First-principles data

With PET-MAD-S 1.6 (machine-learned potential), we obtain for Al4PAs3 (Cm) an elastic Debye temperature of 412.2 K.
Calculations on cubic Ba (No. 229) with GGA-PBEsol yield a Poisson's ratio (Hill average) of 0.222. Experimentally, it has a Poisson's ratio of 0.28 (A2, 298 K).
Calculations on monoclinic Li2NiAlO4 (No. 12) with GGA-PBE yield a density of states within about 0.2 eV of the Fermi level of 0.245 states/eV per atom, a spin polarisation near the Fermi level of 99.99 % and a largest spin moment on one atom of 0.764 μB.
With MACE-MPA-0 (machine-learned potential), we obtain for monoclinic MoFeB8 (No. 12) (uniaxially strained by -0.75% along [010]) an energy relative to the unstrained cell of 0.558 meV/atom and a uniaxial stress, positive in tension of -2.996 GPa.
With RPBE, we obtain for tetragonal HfNi2Si2 (No. 139) (ε_biax = +3% in the (100) plane) a computed band gap of 0.00 eV.
With GGA-PBEsol, we obtain for tetragonal Hf5Co4Ni (No. 123) (ε_biax = +3% in the (001) plane) a strain normal to the (001) plane of -2.967 %.
Calculations on tetragonal Pt2Si (No. 139) (ε_biax = +3.6% in the (110) plane) with MACE-MPA-0 (machine-learned potential) (remark: doubtful) yield a volume of 16.2 Å³/atom. Experimentally, unstrained Pt2Si (I4/mmm) has a volume of 15.49 Å³/atom (diffraction).
Calculations on monoclinic ordered GaSbP0.5As1.5 (No. 8) with PBEsol+D3 (remark: doubtful) yield a density of states within about 0.2 eV of the Fermi level of 0.090 states/eV per atom.